{"compound": "Ta3TeI7", "space_group": "P6_3mc", "method": "SevenNet-0+D3(BJ) (machine-learned potential)", "atomic volume [Å^3/atom]": 31}
{"compound": "Ni6TiSiGe3", "space_group": "P-6m2", "method": "HSE", "atomic volume [Å^3/atom]": 12}
{"compound": "Zr3GeO8", "space_group": "P-43m", "method": "SevenNet-l3i5 (machine-learned potential)", "atomic volume [Å^3/atom]": 11, "experiment": "Zr3GeO8 (I-42m): volume 10.91 Å³/atom (diffraction)"}
{"compound": "RbCuF3", "space_group": "I4/mcm", "method": "PET-MAD-S 1.6 (machine-learned potential)", "atomic volume [Å^3/atom]": 14}
{"compound": "zinc cadmium tin oxide (Zn4Cd2SnO8)", "space_group": "I4/mmm", "method": "SevenNet-l3i5 (machine-learned potential)", "atomic volume [Å^3/atom]": 12}
{"compound": "HgZn3S2Se2", "space_group": "Pmm2", "method": "GGA-PBEsol", "atomic volume [Å^3/atom]": 22}
{"compound": "AlN", "space_group": "P-6m2", "method": "optPBE-vdW", "atomic volume [Å^3/atom]": 13, "experiment": "AlN (P63mc): volume 10.43 Å³/atom (diffraction)"}
{"compound": "molybdenum borocarbide", "space_group": "Cmcm", "method": "r²SCAN", "atomic volume [Å^3/atom]": 10}
{"compound": "cesium mercury bismuth fluoride (CsHgBiF6)", "space_group": "P312", "method": "GGA-PBEsol", "atomic volume [Å^3/atom]": 23}
{"compound": "Fe2Co5Ni2Pd3 intermetallic", "space_group": "C2/m", "method": "EAM (force field)", "atomic volume [Å^3/atom]": 12}
{"compound": "Mg2CdHgSe4", "space_group": "P3m1", "method": "MACE-MPA-0 (machine-learned potential)", "atomic volume [Å^3/atom]": 29}
{"compound": "Cu2HgGeS4", "space_group": "Fmm2", "method": "PET-OMat-S (machine-learned potential)", "atomic volume [Å^3/atom]": 20, "experiment": "Cu2HgGeS4 (I-42m): volume 19.84 Å³/atom (diffraction)"}
{"compound": "Tl3OAt", "space_group": "P63/mmc", "method": "r2SCAN+D4", "atomic volume [Å^3/atom]": 30}
{"compound": "IrNi5 intermetallic", "space_group": "Cm", "method": "GGA-PBEsol", "atomic volume [Å^3/atom]": 11}
{"compound": "LaInZnTeSe2", "space_group": "Pm", "method": "r²SCAN", "atomic volume [Å^3/atom]": 32}
{"compound": "cadmium telluride", "space_group": "P4_2/mnm", "method": "GGA-PBEsol", "atomic volume [Å^3/atom]": 36, "experiment": "CdTe (F-43m): volume 34.01 Å³/atom (diffraction)"}
{"compound": "Ho2PdZn intermetallic", "space_group": "P4/mmm", "method": "GGA-PBEsol", "atomic volume [Å^3/atom]": 21}
{"compound": "barium iridium oxide (Ba6IrO2)", "space_group": "C2/m", "method": "r²SCAN", "atomic volume [Å^3/atom]": 45}
{"compound": "francium potassium silver antimonide (Fr3K2AgSb2)", "space_group": "R-3m", "method": "r²SCAN", "atomic volume [Å^3/atom]": 43}
{"compound": "InAlBSb3", "space_group": "Cm", "method": "r²SCAN", "atomic volume [Å^3/atom]": 27}
{"compound": "Cu4MnHgGe2Te8", "space_group": "Amm2", "method": "GGA-PBEsol", "atomic volume [Å^3/atom]": 27}
{"compound": "CaZrNbVO8", "space_group": "I-4m2", "method": "BEEF-vdW", "atomic volume [Å^3/atom]": 14}
{"compound": "Co5NiPt2 intermetallic", "space_group": "Amm2", "method": "r²SCAN", "atomic volume [Å^3/atom]": 12}
{"compound": "SrMoF6", "space_group": "Fm-3m", "method": "MACE-MPA-0 (machine-learned potential)", "atomic volume [Å^3/atom]": 22}
{"compound": "indium aluminum phosphide (InAlP2)", "space_group": "I-42d", "method": "r²SCAN", "atomic volume [Å^3/atom]": 23}
{"compound": "Sc8Se3S3", "space_group": "C2/m", "method": "MACE-MPA-0 (machine-learned potential)", "atomic volume [Å^3/atom]": 21}
{"compound": "Cr4BC", "space_group": "Fdd2", "method": "GGA-PBEsol", "atomic volume [Å^3/atom]": 9}
{"compound": "hafnium molybdenum tin selenide (HfMoSn3Se10)", "space_group": "Cm", "method": "r2SCAN+rVV10", "atomic volume [Å^3/atom]": 25}
{"compound": "Ti2Co2In intermetallic", "space_group": "P4/mbm", "method": "GGA-PBEsol", "atomic volume [Å^3/atom]": 14}
{"compound": "TaCo3 intermetallic", "space_group": "P6_3/mmc", "method": "EAM (force field)", "atomic volume [Å^3/atom]": 12, "experiment": "TaCo3 (Pm-3m): volume 12.36 Å³/atom (diffraction)"}
{"compound": "Ti2FePdSb2", "space_group": "I-42d", "method": "GGA-PBEsol", "atomic volume [Å^3/atom]": 18}
{"compound": "Li6Ni2Ag intermetallic", "space_group": "C2/m", "method": "r²SCAN", "atomic volume [Å^3/atom]": 14}